1. Cd₂HgTe₃ in C222, No. 21, +3% biaxial strain in the (001) plane, other dimensions held: PBE mean nearest-neighbor separation 2.926 Å, shortest center-to-vertex distance in the Te coordination polyhedron 2.924 Å, first-shell Te bond distance (max.) 2.940 Å
2. alpha-magnesium antimonide, on the lattice of Mg3Bi2: PET-OMAD-S (machine-learned potential) bulk elastic modulus 34 GPa; vs measured: unstrained Mg3Sb2 (P-3m1): bulk modulus = 36.4 GPa (resonant ultrasound spectroscopy)
3. AlB2P3 in Cmcm, at 2 GPa: rev-vdW-DF2 (remark: doubtful: the gap is so narrow that the bands may be crossed or inverted) calculated Eg^dir 0.507 eV
4. Mn4GeP8 in I41/a: PBE formation energy per atom -0.11 eV per atom
5. trigonal GST-147: rev-vdW-DF2 formation energy per atom -0.13 eV per atom; vs measured: formation enthalpy = -135.32 kJ/mol, or -0.11687 eV/atom (layered tetradymite-like, 298 K, silver-saturated, extrapolated from 455-505 K, EMF of galvanic cells)
6. VSeTe, sheet: PBE magnetic moment per atom 0.33 μB/atom
7. Al₄P₂AsSb in Pmm2, No. 25, +3% uniaxial strain along [001]: PBE0@PBE calculated Eg^dir 1.968 eV
8. GeSb₂Se₄ in I-4m2, No. 119: PET-OMAD-S (machine-learned potential) (remark: doubtful: it includes the strain energy of another functional's geometry) formation energy per atom -0.16 eV per atom
9. NiCu in P-6m2: rSCAN (remark: doubtful) electronic density of states near the Fermi level (within about 0.2 eV) 0.793 states/eV per atom, spin polarization ratio near the Fermi energy -48.90 %, largest local magnetic moment (spin contribution) 0.382 μB
10. ZrWS₄ in P-6m2, No. 187: PBEsol calculated electronic band gap 0.00 eV
11. nitratine (sodium nitrate) in R-3c, No. 167, at 2 GPa: PET-OMat-S (machine-learned potential) softest optical mode frequency at q = 0 (negative if unstable) 75.69 1/cm
12. CdZnO₂ in P3m1, No. 156, +2% biaxial strain in the (0001) plane: PBE+D3 total energy per atom referenced to zero strain 4.492 meV/atom, mean in-plane normal stress in the tension-positive convention 2.644 GPa
13. MnSnN₂ in P3m1, No. 156, +1.5% biaxial strain in the (0001) plane: r2SCAN+rVV10 calculated electronic band gap 0.00 eV
14. Co₃Au₃O₈ in R32, No. 155: PET-OMat-S (machine-learned potential) bulk elastic modulus 115 GPa
15. fcc nickel: LDA magnetic moment per atom 0.59 μB/atom; vs measured: saturation moment per atom = 0.6 μB (bulk value)
16. ZrWTi₂N₄ in P-3m1, No. 164: PET-OMat-S (machine-learned potential) C44 158.0 GPa, VRH Poisson's ratio 0.260, polycrystalline longitudinal sound velocity 7.462 km s⁻¹, shear sound speed (polycrystalline) 4.249 km s⁻¹, θD from elastic constants 640.1 K
17. MoPt₂Si₃ in Pmc2₁, No. 26: LAK (remark: doubtful: it includes the strain energy of another functional's geometry) formation energy per atom -0.57 eV per atom
18. auricupride (AuCu₃), +0.8% biaxial strain in the (001) plane: PBE (remark: doubtful) mean Fermi speed 8.323 10⁵ m/s
19. PbGeC₂ in P-4m2, No. 115, on the lattice of PbSiC2: PBEsol softest optical mode frequency at q = 0 (negative if unstable) 133.7 1/cm
20. TaSSe in P-6m2, No. 187: PBE+D3(BJ) electronic density of states near the Fermi level (within about 0.2 eV) 0.759 states/eV per atom
21. YScV₂O₆ in P-3m1, No. 164, no spin: r2SCAN (remark: doubtful: it includes the strain energy of another functional's geometry) total energy referenced to the ferromagnetically initialised calculation 683.1 meV per V atom
22. Li₂Pd₂PtSN₈ in C2/m, No. 12: PET-OMat-S (machine-learned potential) cell volume per atom 10.9 Å^3/atom
23. Sr3ZrHfTiO9 in Amm2, at 3 GPa: r2SCAN calculated Eg^dir 3.414 eV
24. HgZnTe₂ in P-4m2, No. 115, -0.75% uniaxial strain along [110]: PBE+D4 total energy per atom referenced to zero strain 0.161 meV/atom, σ_uniaxial (tensile > 0) -0.200 GPa
25. HfTiGe₂ in Amm2, No. 38, +3% biaxial strain in the (001) plane: SCAN (remark: doubtful) mean Fermi speed 3.776 10⁵ m/s
26. yttrium niobate in P-4m2, No. 115: HSEsol calculated Eg^dir 3.407 eV; vs measured: YNbO4 (monoclinic fergusonite, C2/c): band gap = 4.55 eV (powder, UV-vis diffuse reflectance)
27. YGa₂Al₂N₅ in Cm, No. 8: PET-OMAD-S+D3(BJ) (machine-learned potential) softest optical mode frequency at q = 0 (negative if unstable) 147.4 1/cm
28. Ga2TeSe in P63mc, -3% biaxial strain in the (0001) plane: PBE0@PBE calculated electronic band gap 1.88 eV; vs measured: GaTe0.5Se0.5 (alloy, monoclinic, C2/m): band gap = 1.8 eV (nanostructure, photoluminescence)
29. spinel cobalt chromite: PBE+U a 8.468 Å; vs measured: a = 8.336 Å (powder XRD)
30. EuGeS₃ in P-1, No. 2: PBE+U cell volume per atom 26.5 Å^3/atom
31. KCo₂Zn₉ in P6/mmm, No. 191: AM05 electronic density of states near the Fermi level (within about 0.4 eV) 0.530 states/eV per atom
32. carbon dioxide in P3₁21, No. 152: r2SCAN+D3(BJ)-ATM total-energy difference E − E_P6222 -178.4 meV/atom